Computed values

| crystal | symmetry | case | experiment | functional | result |
|---|---|---|---|---|---|
| TaPt | P4/nmm | - | - | optB88-vdW | lowest optical phonon at the zone centre (negative if imaginary) 105.9 cm⁻¹ |
| Cs2NaAlBr6 | Fm-3m | - | - | PET-OMat-S (machine-learned potential) | lowest optical phonon at the zone centre (negative if imaginary) 21.41 cm⁻¹ |
| Sr2ZnNAs | P21/m | - | - | GGA-PBEsol | lowest optical phonon at the zone centre (negative if imaginary) 64.51 cm⁻¹ |
| CrVO4-type GaPO4 | - | - | GaPO4 (P3121): electronic permittivity = 2.57 (optical); GaPO4 (quartz type, P3121): refractive index = 1.603 (at 589 nm) | r²SCAN+D3(BJ) | lowest optical phonon at the zone centre (negative if imaginary) 122.2 cm⁻¹; mean electronic relative permittivity 3.099; long-wavelength refractive index (mean over directions) 1.760 |
| Ag2ZnZrTe4 | I-4 | - | - | SevenNet-l3i5 (machine-learned potential) | lowest optical phonon at the zone centre (negative if imaginary) 19.91 cm⁻¹ |
| PbZrP2O8 | P-3m1 | lattice parameters set to BaZrP2O8 values | - | r²SCAN | lowest optical phonon at the zone centre (negative if imaginary) -82.29 cm⁻¹ |
| Na2HgSiSSe3 | Cm | - | - | GGA-PBEsol | lowest optical phonon at the zone centre (negative if imaginary) 46.62 cm⁻¹ |
| RbAgSe | P4/nmm | - | - | SG4 | lowest optical phonon at the zone centre (negative if imaginary) 34.99 cm⁻¹ |